Computed values

Q: What does DFT-LDA give for K2PbGeO4 (C2) (remark: doubtful: it includes the strain energy of another functional's geometry)?
A: The formation energy per atom is -1.9 eV per atom.

Task: estimate the DFT (PBE) result for In2ZnGe (Cmcm).
Answer: formation energy per atom 0.1 eV per atom

Q: What does DFT (PBE) give for V2WMoSe8 (P-6m2) (remark: doubtful: it includes the strain energy of another functional's geometry)?
A: The formation energy per atom is -0.7 eV per atom.

Task: estimate the MACE-MPA-0+D3(BJ) (machine-learned potential) result for SrLaZnSbO6 (F-43m).
Answer: formation energy per atom -2.5 eV per atom

Task: estimate the DFT (r2SCAN) result for HfNi6Al (P4/mmm) (remark: doubtful: it includes the strain energy of another functional's geometry).
Answer: formation energy per atom -0.5 eV per atom

Q: What does MS2 give for ordered PtGe0.5Si0.5 (P21/m) (remark: doubtful: it includes the strain energy of another functional's geometry)?
A: The formation energy per atom is -0.5 eV per atom.

Q: What does DFT (PBE) give for YScN2 (P-1)?
A: The formation energy per atom is -1.8 eV per atom.

Q: What does DFT (PBEsol) give for YSc2InN4 (R3m) (remark: doubtful: it includes the strain energy of another functional's geometry)?
A: The formation energy per atom is -1.5 eV per atom.

Q: What does PET-OMAD-S (machine-learned potential) give for AgInBi2 (Immm)?
A: The formation energy per atom is 0.1 eV per atom.

Q: What does PET-OMat-S (machine-learned potential) give for ordered GeS0.5Se0.5 (Cc) (remark: doubtful: it includes the strain energy of another functional's geometry)?
A: The formation energy per atom is -0.2 eV per atom.

Task: estimate the r²SCAN+D3(BJ) result for Ta2WC3 (Cmcm) (remark: doubtful: it includes the strain energy of another functional's geometry).
Answer: formation energy per atom -0.4 eV per atom

Q: What does DFT (r2SCAN) give for BaSrSnTiO6 (Pmmm)?
A: The formation energy per atom is -3.0 eV per atom.

Q: What does DFT (PBEsol) give for CuSe (P42/mmc)?
A: The formation energy per atom is -0.1 eV per atom.
When CuSe (P63/mmc) is measured, the formation enthalpy is -39.6 kJ/mol (at 298 K, by calorimetry).

Q: What does SevenNet-l3i5 (machine-learned potential) give for BaSrHf2O6 (Imm2)?
A: The formation energy per atom is -3.4 eV per atom.

Task: estimate the PET-OMAD-S (machine-learned potential) result for ReC2 (P63/mmc).
Answer: formation energy per atom 1.3 eV per atom

Task: estimate the DFT (r2SCAN) result for Ca2HgH6 (I4/mmm).
Answer: formation energy per atom -0.2 eV per atom